Compound	Space group	System	Functional	Remark	Result	observed
MoMgF6	R-3, no. 148	-	DFT (PBEsol)	-	theoretical band-gap energy 0.0 eV	-
Si5GeC4	Imm2	+2% uniaxial strain along [100]	r2SCAN meta-GGA	-	d_max from C to its first coordination shell 1.952 Å; average lateral strain -0.315 %	-
LaRbS2	R-3m, no. 166	-	sX-LDA	-	cell volume per atom 29 Å³/atom	volume = 30.54 Å³/atom (293 K, diffraction)
SnSe	-	nanosheet, in-plane strain: +6%, biaxial	SevenNet-0 (machine-learned potential)	-	lowest optical phonon frequency at Γ (imaginary shown as negative) 41.74 cm⁻¹	-
Mn3Tl2Se4	Fmmm, no. 69	-	MACE-MPA-0 (machine-learned potential)	not the ground state; doubtful: it relaxed to a cell whose proportions differ from the given one's by over 8%	lowest optical phonon frequency at Γ (imaginary shown as negative) 18.47 cm⁻¹	-
CdSiO3	R-3	-	r2SCAN meta-GGA	-	cell volume per atom 10 Å³/atom	CdSiO3 (P21/c): volume = 12.62 Å³/atom (293 K, diffraction)
Ga3In3PSb5	Pmm2, no. 25	-1.2% (001) biaxial strain	DFT-LDA	-	electronic DOS in a window of about ±0.4 eV centered on the Fermi energy 0.416 states/eV per atom	-
MgGeO3	P21/m, no. 11	-	rSCAN	doubtful: it includes the strain energy of another functional's geometry	ΔEf -2.3 eV atom⁻¹	MgGeO3 (phase not stated): formation enthalpy = -1208.3 kJ/mol (298 K)
alpha-KrF2	-	at 2 GPa	DD-r2SCANH	-	theoretical band-gap energy 7.7 eV	-
HgBeGe2P4	C2, no. 5	-	HSE06 hybrid DFT	-	cell volume per atom 20 Å³/atom	-
C2H5F6N2As	P21/c	-	r2SCAN+D4	-	ΔEf -1.2 eV atom⁻¹	-
Ag3P11	Cm, no. 8	-	r2SCANh	-	theoretical band-gap energy 1.5 eV	-
NbHf2LuO8	I-4m2, no. 119	-	HSE06 hybrid DFT	-	theoretical direct band gap 4.228 eV; reciprocal of the direction-averaged inverse hole effective mass 4.305 m0	-
AuCu3-type Ir3U	-	-	r2SCAN meta-GGA	-	lattice constant a 4.024 Å; density 20.76 g/cm3; average distance from each atom to its closest neighbor 2.846 Å	a = 4.023 Å (Cu3Au type)
CdBeSe2	I-42d, no. 122	-	DFT-LDA	-	ΔEf -0.7 eV atom⁻¹	-
Au3AgPd4V4	C2, no. 5	+1% (001) biaxial strain	GAM	-	electronic DOS in a window of about ±0.4 eV centered on the Fermi energy 0.901 states/eV per atom; highest spin magnetic moment among all atomic sites 0.000 μ_B	-
ZrMgTe2	P63/mmc, no. 194	at 1 GPa	DFT-LDA	doubtful: the gap is so narrow that the bands may be inverted	reciprocal of the direction-averaged inverse hole effective mass 0.912 m0	-
AgTl2Sb	Amm2, no. 38	at 1 GPa	DFT (PBEsol)	-	cell volume per atom 27 Å³/atom	-
Cu2MgSiSSe3	Cm, no. 8	under biaxial strain of +1.6% in the (001) plane, other dimensions fixed	HSE06 hybrid DFT	-	electron band mass 0.19 m0	-
NbBi3O7	C2221, no. 20	+1.6% (010) biaxial strain	DFT (PBEsol)	-	reciprocal of the direction-averaged inverse hole effective mass 1.465 m0; E_strain 4.506 meV/atom; mean in-plane stress (negative in compression) 3.263 GPa	-
Pb2Ba2Sb2O	I4/mmm, no. 139	-	SevenNet-l3i5 (machine-learned potential)	-	ΔEf -1.0 eV atom⁻¹	-
PtV2S6	C2/m	-2% uniaxial strain along [010]	r2SCAN+D3(BJ)	-	electronic DOS in a window of about ±0.2 eV centered on the Fermi energy 0.165 states/eV per atom; E_strain 3.564 meV/atom; applied uniaxial stress (σ > 0 for tension) -3.338 GPa	-
RuMoGe	P-6m2, no. 187	-	r2SCAN+rVV10	-	cell volume per atom 14 Å³/atom	-
orthorhombic HgO	-	-2.4% uniaxial deformation along [010]	optB88-vdW	doubtful	reciprocal of the direction-averaged inverse hole effective mass 1.296 m0	-